Y2Sc3N5, film with its surfaces parallel to the (100) planes, around 10 Å thick, {211} surface in the parent cubic setting, substitutional Lu on the outermost Y sites; GGA-PBEsol; EA 3.2 eV
(101) t-hafnium dioxide surface, film thickness 11.7 Å; GGA-PBE (remark: doubtful: it includes the strain energy of another functional's geometry); surface energy per unit area 1.0 J/m2
hcp Cd (space group P63/mmc); SevenNet-0 (machine-learned potential); average volume per atom 23 Å³/atom; vs measured: volume 21.59 Å³/atom (diffraction)
SnSi3O8 (space group Immm), neutral O vacancy (site 2 of 3), 36-atom cell, from the pure elements; GGA-PBEsol; formation enthalpy 3.9 eV
CdZnO2, (11-20) film, about 8 Å thick (on the ordered crystal's own axes), with Sn for the outermost Cd; GGA-PBE; calculated minimum vertical band gap 1.500 eV
TiVO4 (space group Cm); r²SCAN; maximum local spin moment 1.027 μ_B
(0001) MnFe2 surface (space group P-3m1, no. 164), film thickness 9.5 Å; GGA-PBEsol (remark: doubtful); average nearest-neighbor distance 2.252 Å; separation of the film's two opposite outermost atomic planes 8.459 Å; closest atom–atom distance 2.107 Å
(10-10) ordered PbS0.75Se0.25 surface (space group R-3m, no. 166), film thickness 6.2 Å; PW91; EA 4.4 eV
nickel (Ni), Cu on a lattice site (CuNi), 1 in every 27 substituted; DFT-LDA (remark: doubtful); total spin magnetic moment of the cell 15.9 μ_B
(11-20) Zr2CSn MAX phase surface, film thickness 8.4 Å; GGA-PBE; surface energy per unit area 1.9 J/m2
wolfram (W), (111)-oriented surface, film thickness 10.1 Å; DFT-LDA; WF 4.5 eV; vs measured: work function 4.47 eV ((111) face)
InGa3TeSe3 (space group P3m1, no. 156), Br-for-Te substitution (BrTe), biaxially strained by -0.75% in the ordered crystal's own (0001) plane, 1 out of 4; PBE+D3(BJ) (remark: doubtful); substitutional energy -0.1 eV